Simulation summary

Within DFT (r2SCAN), 4H-gold (P6<sub>3</sub>/mmc, no. 194) is found to have a phonon contribution to the basal-plane electrical resistivity at 300 K of 3.095 μΩ·cm, a phonon-limited resistivity along the c axis at 300 K of 3.458 μΩ·cm, an electron-phonon coupling strength λ of 0.232 and an electronic mean free path ℓ at 300 K of 27.48 nm. Experimentally, Au (Fm-3m) has a resistivity of 2.2 μΩ cm (bulk value) and an electron–phonon coupling constant of 0.13 (femtosecond pump-probe reflectivity). Experimentally, Au (fcc, Fm-3m) has a resistivity of 2.3 μΩ cm (293 K).
SiGe (P-3m1) (+1% biaxial strain in the (0001) plane) was studied in SCAN, where its atomic volume equals 22 Å³/atom.
rhombohedral AlCu (R-3m, no. 166) was studied in DFT (LDA), where its atomic volume equals 13 Å³/atom. In experiments on AlCu (C2/m), the volume is 14.03 Å³/atom (diffraction).
Within DFT (r2SCAN), hexagonal titanium diphosphide (TiP<sub>2</sub>) (P6/mmm, no. 191) is found to have a formation enthalpy of 0.0 eV per atom.
Within PBEsol+D3(BJ), beta-trilithium antimonide (-2.25% [111] uniaxial strain) is found to have an atomic volume of 16 Å³/atom. In the lab, unstrained Li3Sb (Fm-3m) shows a volume of 17.75 Å³/atom (diffraction).
tetragonal cadmium diarsenide (CdAs<sub>2</sub>) (I4<sub>1</sub>22, no. 98) (-2.4% (001) biaxial strain) was studied in DFT (PBEsol) (remark: without LO-TO splitting), where its highest Γ-point phonon frequency equals 255 cm⁻¹.
tetragonal Sr<sub>2</sub>ZnN<sub>2</sub> (I4/mmm, no. 139) (+1.5% (001) biaxial strain) was studied in RPBE, where its conduction-band effective mass equals 0.35 m_0.
AlWC2 (P-6m2) was studied in DFT (PBEsol), where its atomic volume equals 11 Å³/atom.